Computed values

CrTaO4 (chromium tantalate) (space group I41md, tetragonal); HSE03; computed Eg 3.4 eV [measured: CrTaO4 (alloy, P42/mnm): band gap = 2.82 eV (UV-vis diffuse reflectance)]
Ga6P5As (space group P3m1, trigonal), germanium on the phosphorus site (Ge(P)) (site 1 of 5), site fraction 1/15; GGA-PBEsol; cell parameter a 3.881 Å; cell parameter along the c axis 18.98 Å; mean dopant-site bond length (CN = 4) 2.402 Å; change in average atomic volume 0.686 %
Bi4O4BrCl3 (space group I4mm, tetragonal); PBE+D3(BJ); computed Eg 2.5 eV
chalcopyrite magnesium silicon arsenide; SevenNet-0 (machine-learned potential); bulk modulus B 58 GPa
ordered Ta0.75Nb0.25S2 (space group P-3m1, trigonal); r2SCAN+D3(BJ); ΔEf -1.3 eV/atom
In2GaAs2Sb (space group P3m1, trigonal), (11-20) face, 4.3 Å slab; PET-OMat-S (machine-learned potential); surface energy γ 0.3 J m-2
ordered PbS0.5Se0.5 (space group P4/nmm, tetragonal), neutral copper at an interstitial site (Cu(i)), 32-atom supercell, referenced to the pure elements; rev-vdW-DF2; formation energy 1.2 eV
Ga3NPAs (space group P3m1, trigonal), selenium on the arsenic site (Se(As)), site fraction 1/4; vdW-DF-cx (remark: doubtful: it includes the strain energy of another functional's geometry); substitution energy E_sub -0.5 eV
ordered Sc0.5In0.5N (space group C2/m, monoclinic); GGA-PBEsol (remark: doubtful); directionally averaged hole effective mass (harmonic mean) 0.589 m_0
ordered AgCl0.25I0.75 (space group P3m1, trigonal), neutral silver vacancy (V(Ag)) (site 1 of 4), 32-atom supercell, referenced to the pure elements; PET-OMat-S+D3(BJ) (machine-learned potential); formation energy 0.5 eV
Si (silicon), (001)-oriented film, ~10 Å thick, outermost Si replaced by Ge; LDA; vacuum work function 4.4 eV
InSb3Te6 (space group R3m, rhombohedral), chlorine on the tellurium site (Cl(Te)) (site 2 of 6), site fraction 1/24; LDA (remark: doubtful); density of states within about 0.4 eV of the Fermi energy 0.214 states/eV per atom
monoclinic zinc tungstate, (010) face, 11.4 Å slab; GGA-PBEsol; ionization energy 7.2 eV
TaNb2VC3 (space group R3m, rhombohedral), neutral tantalum vacancy (Vac(Ta)), supercell of 28 atoms; r²SCAN; density of states within about 0.4 eV of the Fermi energy 0.461 states/eV per atom
CuHfTiSb3 (space group Pmm2, orthorhombic), neutral hydrogen at an interstitial site (H(i)), 24-atom supercell, referenced to the pure elements; LDA (remark: doubtful: it includes the strain energy of another functional's geometry); formation energy -0.9 eV
WMoS4 (space group R3m), neutral W-on-Mo antisite, 24-atom cell; LDA; computed largest Eg near the Fermi energy 0.764 eV; computed HOMO-LUMO energy gap ΔEHL 0.764 eV [measured: Mo0.5W0.5S2 (R3m): optical gap = 1.87 eV (nanostructure, 1 layer, 295 K, reflectance contrast)]
TiNb (space group Cmmm, orthorhombic), (100) face, 4.9 Å slab; GGA-PBE; mean distance to the closest neighbouring atom 2.738 Å; extent of the slab's atomic coordinates along the surface normal 3.006 Å; separation of the closest pair of atoms 2.725 Å
2H-tungsten disulfide, neutral tungsten vacancy (V(W)), supercell of 24 atoms, under sulfur-rich conditions; optB88-vdW; formation energy 2.9 eV
LuScGe2O7 (space group C2, monoclinic); r²SCAN (remark: doubtful); directionally averaged hole effective mass (harmonic mean) 2.470 m_0
GeSi2O6 (space group C222, orthorhombic); GGA-PBE; ΔEf -2.4 eV/atom
WTeSe (space group Pm, monoclinic), free-standing 2D crystal, number of layers: 1; LDA (remark: doubtful); ionization energy 5.0 eV
Ga4TeSe2S (space group P3m1, trigonal), zinc on the gallium site (Zn(Ga)) (site 3 of 4), site fraction 1/16; PBE+D3(BJ) (remark: doubtful); net spin magnetic moment per cell 0.321 μ_B; maximum site-projected spin moment 0.014 μ_B
B2 AlRu (space group Pm-3m, cubic), copper on the ruthenium site (Cu(Ru)), site fraction 1/16; revTPSS (remark: doubtful: it includes the strain energy of another functional's geometry); substitution energy E_sub 0.2 eV
wurtzite GaN (space group P63mc), Si substituting for Ga, 25% Si; r2SCAN+D3(BJ); computed largest Eg near the Fermi energy 2.226 eV; computed HOMO-LUMO energy gap ΔEHL 0.000 eV [measured: undoped GaN (wurtzite, P63mc): band gap = 3.42 eV (300 K)]